{"formula": "cuprite red copper oxide", "xc": "the study of doping limits (r2SCAN, against HSE06's band edges)", "n-type doping limit below the conduction-band bottom [eV]": 0.498, "p-type doping limit above the valence-band top [eV]": -0.87}
{"formula": "CuLaSrS3", "sg": "Pnma, no. 62", "xc": "HSE06", "theoretical least direct gap [eV]": 1.97, "experimental value": "CuLaSrS3 (alloy, Pnma): band gap 1.86 eV (diffuse reflectance)"}